Calculated properties

When KRbAl2S4 [Pm] is calculated with r²SCAN+D3(BJ) (remark: doubtful: it relaxed to a cell whose proportions differ from the given one's by over 8%; without LO-TO splitting), the highest phonon wavenumber at q = 0 (without LO–TO splitting) is 541 cm⁻¹.

When Mg2PdAl [P63/mmc, #194] is calculated with PET-OMat-S (machine-learned potential) (remark: without LO-TO splitting), the highest phonon wavenumber at q = 0 (without LO–TO splitting) is 309 cm⁻¹.

When Ta2ZnC [R-3m] is calculated with HSE06 (remark: without LO-TO splitting), the highest phonon wavenumber at q = 0 (without LO–TO splitting) is 705 cm⁻¹.

When Mg2HfO4 [C2/m] (-2.25% biaxial strain in the (100) plane) is calculated with PBEsol (remark: without LO-TO splitting), the highest phonon wavenumber at q = 0 (without LO–TO splitting) is 739 cm⁻¹.

When LaAuSe2 [Pnnm] is calculated with PBEsol (remark: without LO-TO splitting), the highest phonon wavenumber at q = 0 (without LO–TO splitting) is 226 cm⁻¹.

When YAlC [Cmcm, #63] is calculated with PBEsol (remark: without LO-TO splitting), the highest phonon wavenumber at q = 0 (without LO–TO splitting) is 608 cm⁻¹.

We ran LDA on GaCl [Cmcm] (remark: doubtful: it relaxed to a cell whose proportions differ from the given one's by over 8%; without LO-TO splitting) and found that its highest phonon wavenumber at q = 0 (without LO–TO splitting) is 320 cm⁻¹.

We ran r2SCAN on SrCaPt2Ga [Imm2, #44] ((010) plane strained biaxially by -1.5%, remaining dimensions unchanged) (remark: without LO-TO splitting) and found that its highest phonon wavenumber at q = 0 (without LO–TO splitting) is 226 cm⁻¹.

We ran rVV10 on SnPtS2Te2 [P2/m, #10] (remark: doubtful: it relaxed to a cell whose proportions differ from the given one's by over 8%; without LO-TO splitting) and found that its highest phonon wavenumber at q = 0 (without LO–TO splitting) is 278 cm⁻¹.

When HfSn2 [Cmcm, #63] (biaxially strained by -0.75% in the (001) plane) is calculated with HSE06 (remark: without LO-TO splitting), the highest phonon wavenumber at q = 0 (without LO–TO splitting) is 183 cm⁻¹.

When BiIn2SbTe6 [Cm, #8] (+6.75% [100]/[010] shear strain) is calculated with r²SCAN+D3(BJ) (remark: without LO-TO splitting), the highest phonon wavenumber at q = 0 (without LO–TO splitting) is 169 cm⁻¹.

We ran PBEsol on La2Pd3Ge [R-3m] (remark: without LO-TO splitting) and found that its highest phonon wavenumber at q = 0 (without LO–TO splitting) is 217 cm⁻¹.

When CrSi2-type tantalum digermanide (external pressure of 5 GPa) is calculated with PET-OMAD-S (machine-learned potential) (remark: without LO-TO splitting), the highest phonon wavenumber at q = 0 (without LO–TO splitting) is 258 cm⁻¹.

When CaB2TiO6 [R-3c, #167] (lattice fixed to that of CaB2HfO6) is calculated with r2SCAN (remark: without LO-TO splitting), the highest phonon wavenumber at q = 0 (without LO–TO splitting) is 1181 cm⁻¹.

When zincblende beryllium selenide [F-43m, #216] (biaxially strained by +1.2% in the (111) plane) is calculated with GFN1-xTB (tight binding) (remark: without LO-TO splitting), the highest phonon wavenumber at q = 0 (without LO–TO splitting) is 547 cm⁻¹. Measurements on BeSe (F-43m) find a highest zone-centre phonon of 501 cm⁻¹ (film, Raman scattering).

We ran MACE-MPA-0 (machine-learned potential) on Hf3Zr [Pm-3m, #221] (remark: without LO-TO splitting) and found that its highest phonon wavenumber at q = 0 (without LO–TO splitting) is 116 cm⁻¹.

When NaLiTeO4 [I-4, #82] (+2.4% [110] uniaxial strain) is calculated with HSE06 (remark: without LO-TO splitting), the highest phonon wavenumber at q = 0 (without LO–TO splitting) is 817 cm⁻¹.

When GaAl4N2P3 [I-4m2, #119] ((001) plane strained biaxially by +1.6%, remaining dimensions unchanged) is calculated with PBEsol (remark: without LO-TO splitting), the highest phonon wavenumber at q = 0 (without LO–TO splitting) is 559 cm⁻¹.

When pyrite-type SiO2 [Pa-3] (at 6 GPa) is calculated with PET-OMAD-S (machine-learned potential) (remark: without LO-TO splitting), the highest phonon wavenumber at q = 0 (without LO–TO splitting) is 821 cm⁻¹. In the lab, SiO2 (rutile (stishovite), P42/mnm) at ambient pressure shows a highest zone-centre phonon of 967 cm⁻¹ (Raman scattering).

When Ag2BC2 [I4/mmm, #139] is calculated with r2SCAN (remark: without LO-TO splitting), the highest phonon wavenumber at q = 0 (without LO–TO splitting) is 1485 cm⁻¹.

We ran PET-OMAD-S (machine-learned potential) on Cs3Ag3As2 [R-3m, #166] (remark: without LO-TO splitting) and found that its highest phonon wavenumber at q = 0 (without LO–TO splitting) is 230 cm⁻¹.

We ran PET-OMat-S+D3(BJ) (machine-learned potential) on tetragonal copper cadmium germanium selenide (remark: without LO-TO splitting) and found that its highest phonon wavenumber at q = 0 (without LO–TO splitting) is 267 cm⁻¹. As measured, Cu2CdGeSe4 (Pmn21) has a highest zone-centre phonon of 277 cm⁻¹ (powder, 295 K, micro-Raman).

When GePb2C2Sn [I-4m2] is calculated with PBEsol (remark: without LO-TO splitting), the highest phonon wavenumber at q = 0 (without LO–TO splitting) is 552 cm⁻¹.

We ran LDA on RhRuAl2 [Fm-3m, #225] (remark: without LO-TO splitting) and found that its highest phonon wavenumber at q = 0 (without LO–TO splitting) is 350 cm⁻¹.

We ran r²SCAN+D3(BJ) on Sc4Se3SCl4 [Fmm2, #42] (biaxially strained by -2% in the (001) plane) (remark: without LO-TO splitting) and found that its highest phonon wavenumber at q = 0 (without LO–TO splitting) is 341 cm⁻¹.

When Sn4Se3Te [R-3m, #166] (biaxially strained by +0.75% in the (0001) plane) is calculated with PET-OMat-S (machine-learned potential) (remark: without LO-TO splitting), the highest phonon wavenumber at q = 0 (without LO–TO splitting) is 153 cm⁻¹.

We ran PBEsol on Cs3RbLi2P2 [Pm, #6] (+3% [100] uniaxial strain) (remark: without LO-TO splitting) and found that its highest phonon wavenumber at q = 0 (without LO–TO splitting) is 499 cm⁻¹.

When W5Ti3 [Pm] is calculated with EAM (force field) (remark: without LO-TO splitting), the highest phonon wavenumber at q = 0 (without LO–TO splitting) is 387 cm⁻¹.

When Ag2Cu3Al2 [C2/m, #12] (-1% [001] uniaxial strain) is calculated with r2SCAN (remark: without LO-TO splitting), the highest phonon wavenumber at q = 0 (without LO–TO splitting) is 276 cm⁻¹.

When MnRh [Pm-3m, #221] (biaxially strained by +2.4% in the (110) plane) is calculated with HSE06 (remark: without LO-TO splitting), the highest phonon wavenumber at q = 0 (without LO–TO splitting) is 219 cm⁻¹.

We ran EAM (force field) on Ti4Co7Ni [P2/m] (at 5 GPa) (remark: without LO-TO splitting) and found that its highest phonon wavenumber at q = 0 (without LO–TO splitting) is 435 cm⁻¹.

We ran r2SCAN on NaBiHf2O6 [Imm2, #44] (+1% [001] uniaxial strain) (remark: without LO-TO splitting) and found that its highest phonon wavenumber at q = 0 (without LO–TO splitting) is 796 cm⁻¹.